MACE-MPA-0 (machine-learned potential) run on TiHf4AlC2 (titanium hafnium aluminum carbide) [P-6m2, No. 187] finished: bulk elastic modulus = 143 GPa
LDA run on Ta-Cu-Ag compound Ta4CuAg2 [Cmmm, No. 65] finished: density of states within about 0.2 eV of the Fermi energy = 0.823 states/eV per atom
Stillinger-Weber (force field) run on Hg4Se3Te [R3m], -2.4% biaxial strain in the (11-20) plane finished: elastic strain energy = 7.902 meV/atom, average in-plane stress (σ_xx + σ_yy)/2 (tensile > 0) = -1.801 GPa
LDA run on Ir-Rh-Al compound IrRhAl2 [Cmme, No. 67] (remark: doubtful: it includes the strain energy of another functional's geometry) finished: enthalpy of formation = -0.72 eV atom⁻¹
HSE run on tetragonal strontium stannate [I4/mcm, No. 140] finished: mass density = 6.407 g/cm^3, mean nearest-neighbor separation = 2.157 Å, a-axis lattice constant = 5.668 Å, c-axis lattice parameter = 8.205 Å, average distance from Sn to its 6 nearest neighbors = 2.049 Å [measured: SrSnO3 (perovskite, Pnma): density = 6.434 g/cm³ (from unit-cell volume)]
PET-OMAD-S (machine-learned potential) run on TaNb3PN3 [Cm, No. 8] (remark: without LO-TO splitting) finished: maximum zone-center phonon frequency (no LO-TO splitting) = 542 cm-1
GGA-PBEsol run on HgSe (mercury selenide) [Pmmn, No. 59] finished: volume = 31.7 Å3/atom [measured: HgSe (F-43m): volume = 28.15 Å³/atom (diffraction)]
GGA-PBEsol run on Sr2MgMoO6 [I4/m] finished: enthalpy of formation = -2.73 eV atom⁻¹